Crystal & Space group & Method & Result & measured \\
\hline
ordered Ba0.5Sr0.5Ge2Sb2 & P2/m, #10 & r²SCAN & D_calc 5.626 g/cm3; mean nearest-neighbour distance 2.911 Å; lattice parameter a 7.467 Å; b 4.325 Å; c 9.488 Å; cell angle beta (conventional cell) 105.1 ° & - \\
Al6Eu2LaGe6 & P-31m, #162 & PBEsol & D_calc 5.340 g/cm3; mean nearest-neighbour distance 2.640 Å; lattice parameter a 7.329 Å; c 6.956 Å; average distance from Eu to its 6 nearest neighbors 3.045 Å; average distance from La to its 6 nearest neighbors 3.058 Å & - \\
Pd5Ag2Au2Sn3 & Imm2 & r²SCAN & D_calc 11.96 g/cm3; mean nearest-neighbour distance 2.766 Å; lattice parameter a 4.023 Å; b 12.24 Å; c 8.449 Å; average distance from Au to its 12 nearest neighbors 2.940 Å & - \\
Sn2Zr8C4SbAs & Imm2, #44 & r²SCAN & D_calc 7.102 g/cm3; mean nearest-neighbour distance 2.490 Å; lattice parameter a 3.428 Å; b 27.83 Å; c 5.940 Å; average distance from Sb to its 12 nearest neighbors 3.163 Å & - \\
hexagonal SrNiO3 & P63/mmc & HSE06 & D_calc 5.430 g/cm3; mean nearest-neighbour distance 2.016 Å; lattice parameter a 5.385 Å; c 4.732 Å; average distance from Sr to its 12 nearest neighbors 2.802 Å & a = 5.354, c = 4.856 Å (powder X-ray diffraction) \\
Al4NiPt2Cu & Pmmm, #47 & r²SCAN & D_calc 9.633 g/cm3; mean nearest-neighbour distance 2.557 Å; lattice parameter a 3.000 Å; b 5.924 Å; c 6.016 Å; average distance from Pt to its 8 nearest neighbors 2.638 Å & - \\
ordered Cu2GeSTe1.5Se0.5 & P1, #1 & r²SCAN & D_calc 5.581 g/cm3; mean nearest-neighbour distance 2.368 Å; lattice parameter a 6.895 Å; b 6.897 Å; c 6.956 Å; average distance from Se to its 4 nearest neighbors 2.414 Å & - \\
In2Ni4PrLa & C2/m, #12 & PBEsol & D_calc 8.463 g/cm3; mean nearest-neighbour distance 2.564 Å; lattice parameter a 10.30 Å; b 8.071 Å; c 8.678 Å; cell angle beta (conventional cell) 126.0 ° & - \\